Simulation summary

[GAM] InAl4P4Sb [R3m]: hole eff. mass (directional harmonic avg.) = 0.273 m₀
[r²SCANh] C6H4ClNO2 [P1], at 4 GPa: calculated electronic band gap = 3.68 eV
[WC] MgGaBi [F-43m] (remark: doubtful: the gap is so narrow that the bands may be inverted): hole eff. mass (directional harmonic avg.) = 0.084 m₀
[GGA-PBEsol] ZnHgTe2 [P3m1], -3% biaxial strain in the (11-20) plane: V/N = 30.3 Å3/atom
[rev-vdW-DF2] 2H-WSe2 [P63/mmc], +1% uniaxial strain along [11-20], other dimensions held: elastic strain energy = 0.905 meV/atom, uniaxial stress (tension positive) = 1.840 GPa
[PET-OMat-S (machine-learned potential)] Zr6CN5 [R32]: elastic tensor component C44 = 46.89 GPa, isotropic Poisson ratio (VRH) = 0.313, polycrystalline P-wave velocity = 6.860 km s⁻¹, S-wave velocity of the polycrystalline material = 3.578 km s⁻¹, θD^el = 512.2 K
[LDA] LiSrCuF6 [P312], +2.25% uniaxial strain along [1-100]: magnetic moment per atom = 0.22 μB/atom
[SevenNet-0 (machine-learned potential)] Sn2Ge9Si [P3m1]: Hill-averaged shear modulus GH = 10.57 GPa, modulus of elasticity (Hill average) = 29.37 GPa, elastic tensor component C11 = 57.06 GPa, elastic tensor component C12 = 35.89 GPa, elastic tensor component C13 = 35.40 GPa, elastic tensor component C33 = 70.35 GPa
[PBEsol+SOC] ZrAuAl [F-43m] (remark: doubtful: the gap is so narrow that the bands may be inverted): electron band mass = 0.35 m₀
[r²SCAN+D3(BJ)] AgGaTe2 [I-42d]: hole eff. mass (directional harmonic avg.) = 0.164 m₀
[GGA-PBEsol] VZr2S3Se3 [P3m1]: magnetic moment per atom = 0.12 μB/atom
[r²SCAN+D3(BJ)] AgAlSe2 (silver aluminium selenide) [P3m1] (remark: without LO-TO splitting): maximum zone-center phonon frequency (no LO-TO splitting) = 369 cm⁻¹
[HISS] LiRh [P-6m2]: electronic DOS in a window of about ±0.2 eV centered on the Fermi energy = 0.464 states/eV per atom
[PET-OMat-S (machine-learned potential)] ScZr2MgN [P4/mmm]: lowest optical-branch frequency at the BZ center (negative for an imaginary mode) = 172.9 cm⁻¹
[HSE] corundum-type indium(III) oxide: lattice parameter along the a axis = 5.492 Å, c = 14.56 Å, ρ_calc = 7.270 g/cm³, average nearest-neighbor distance = 2.125 Å, avg. distance from In to its 6 NNs = 2.190 Å; vs experiment: a = 5.487, c = 14.51 Å (α, corundum), density 7.31 g/cm³ (rhombohedral)
[r²SCAN] Ga3AlPAs3 [Pmm2], +1.5% uniaxial strain along [010], other dimensions held: lowest optical-branch frequency at the BZ center (negative for an imaginary mode) = 73.38 cm⁻¹
[PET-MAD-S 1.6 (machine-learned potential)] CaCu2Zn2 [I4/mmm]: bulk modulus K = 72 GPa
[HSE] YScGa2N4 [P4/mmm]: elastic tensor component C33 = 348.8 GPa, elastic tensor component C44 = 153.2 GPa, isotropic Poisson ratio (VRH) = 0.215, polycrystalline P-wave velocity = 7.994 km s⁻¹, S-wave velocity of the polycrystalline material = 4.814 km s⁻¹, θD^el = 703.0 K
[GGA-PBEsol] AgMnInTe3 [P1], +1.5% biaxial strain in the (100) plane: magnetic moment per atom = 0.00 μB/atom
[r²SCAN] Li2HfZn3 [P4/mmm]: electronic DOS in a window of about ±0.2 eV centered on the Fermi energy = 0.475 states/eV per atom
[GGA-PBEsol] In (indium) [I4/mmm]: phonon-limited basal-plane resistivity at 300 K = 7.400 micro-ohm cm, phonon resistivity ρph parallel to c at T = 300 K = 7.694 micro-ohm cm, electron-phonon coupling parameter = 0.872, electron mean free path (EMFP) at 300 K = 10.00 nm; vs experiment: resistivity 8.33 μΩ cm (in the basal plane, 298 K), resistivity 8 μΩ cm (tetragonal, single crystal, along c, 298 K), electron–phonon coupling constant 0.805 (tunnelling)
[r²SCAN] Ru2CoAl4 [R-3m]: lowest optical-branch frequency at the BZ center (negative for an imaginary mode) = 109.5 cm⁻¹
[LDA+U] Y2VAsO8 [I-4m2]: elastic tensor component C44 = 55.94 GPa, isotropic Poisson ratio (VRH) = 0.333, polycrystalline P-wave velocity = 6.943 km s⁻¹, S-wave velocity of the polycrystalline material = 3.475 km s⁻¹, θD^el = 497.4 K
[r²SCAN] MgHfIrZn [F-43m], on the lattice of MgTiIrZn: lowest optical-branch frequency at the BZ center (negative for an imaginary mode) = 131.5 cm⁻¹, electron-phonon coupling parameter = 0.477, electron mean free path (EMFP) at 300 K = 4.601 nm
[r²SCAN] BaMgTl2Cl6 [R-3]: ρ_calc = 4.216 g/cm³, average nearest-neighbor distance = 2.711 Å, lattice parameter along the a axis = 7.808 Å, c = 17.53 Å, average Ba-site bond length (6 nearest neighbors) = 3.044 Å
[r²SCAN] MgPd5 [Cmmm], +2.4% biaxial strain in the (001) plane, other dimensions held: average nearest-neighbor distance = 2.792 Å, shortest Pd–X distance (X in the first shell) = 2.792 Å, distance from Pd to its farthest first-shell neighbor = 2.835 Å
[GGA-PBEsol] Zn7Al [Fm-3m]: V/N = 14.5 Å3/atom
[PET-OMAD-S (machine-learned potential)] CaCl2 [Pbcn]: θD^el = 234.6 K
[r²SCAN] V (vanadium) [Fd-3m]: V/N = 13.6 Å3/atom; vs experiment: V (Im-3m): volume 13.73 Å³/atom (diffraction)
[HSE] TaWGe [P4/nmm]: lowest optical-branch frequency at the BZ center (negative for an imaginary mode) = 79.32 cm⁻¹
[PET-MAD-S 1.6 (machine-learned potential)] LaGa6Al [P4/mmm]: elastic tensor component C44 = 42.03 GPa, isotropic Poisson ratio (VRH) = 0.346, polycrystalline P-wave velocity = 4.155 km s⁻¹, S-wave velocity of the polycrystalline material = 2.015 km s⁻¹, θD^el = 249.3 K
[HSE] PtRh2 [P-3m1]: electronic DOS in a window of about ±0.2 eV centered on the Fermi energy = 1.076 states/eV per atom, avg. Fermi velocity vF = 5.132 10⁵ m/s